DFT results

We ran r²SCAN on NbPt (P4/mmm) and found that its volume is 16 Å³/atom.

We ran GGA-PBEsol on CuGaSeTe (No. 24) (+2.4% (100) biaxial strain) and found that its lowest optical phonon at the zone centre (negative if imaginary) is 59.18 cm⁻¹.

When Al4P3As (No. 160) (pressure: 8 GPa) is calculated with GGA-PBEsol (remark: without LO-TO splitting), the top optical phonon is 496 cm-1.

We ran MACE-MPA-0 (machine-learned potential) on Lu2AgC (No. 166) and found that its volume is 20 Å³/atom.

When PbSiO4 (Cmmm) is calculated with GGA-PBEsol, the energy of formation is -1.7 eV/atom.

When CaMgPd2Si2 (No. 164) is calculated with r²SCAN, the resistivity from phonons at 300 K (in the basal plane) is 12.49 μΩ cm, the resistivity from phonons at 300 K (along c) is 101.2 μΩ cm, the electron-phonon coupling constant λ is 0.576 and the electrons' mean free path at 300 K is 7.643 nm.

When Ta2WO8 (No. 8) (+2.25% (001) biaxial strain) is calculated with HSE, the theoretical smallest direct gap is 3.245 eV, the energy relative to the unstrained cell is 23.01 meV/atom and the mean in-plane stress, positive in tension is 11.74 GPa.

In the lab, HfSe2 (1T, P-3m1) shows a smallest direct gap of 2.02 eV (reflectivity). When HfSe2 (I-42d) is calculated with DD-r2SCANH, the theoretical smallest direct gap is 3.528 eV.

When Hf2NbRh6Zn3 (No. 71) is calculated with MACE-MPA-0 (machine-learned potential) (remark: without LO-TO splitting), the top optical phonon is 204 cm-1.

When copper zinc tin sulphide (No. 82) (+1.2% (001) biaxial strain) is calculated with PET-OMAD-S (machine-learned potential), the energy relative to the unstrained cell is 1.266 meV/atom and the mean in-plane stress, positive in tension is 0.861 GPa.

We ran rev-vdW-DF2 on Ti2S4Br3Cl (P1) (remark: doubtful: it includes the strain energy of another functional's geometry) and found that its energy of formation is -1.2 eV/atom.

When P4Se4Br3Cl (No. 8) is calculated with r2SCAN+D3(BJ), the energy of formation is -0.2 eV/atom.

We ran r²SCAN on Lu2Ru3Pt (No. 166) and found that its bulk modulus is 192 GPa.

When Ni2InAuSn2 (No. 115) (in the unit cell of Cu2InAuSn2) is calculated with HSE (remark: without LO-TO splitting), the top optical phonon is 175 cm-1.

We ran GFN1-xTB (tight binding) on GeSn10C (P3m1) (remark: without LO-TO splitting) and found that its top optical phonon is 570 cm-1.

We ran HSE on anti-CdI2-type Ti2O (P-3m1) and found that its density of states within about 0.2 eV of the Fermi level is 0.244 states/eV per atom and its mean Fermi velocity is 5.405 10⁵ m/s.